* cubic S4Sc2Zn (Fd-3m): PBE computed least direct gap 0.57 eV; vs measured: band gap 2.07 eV (powder, diffuse reflectance)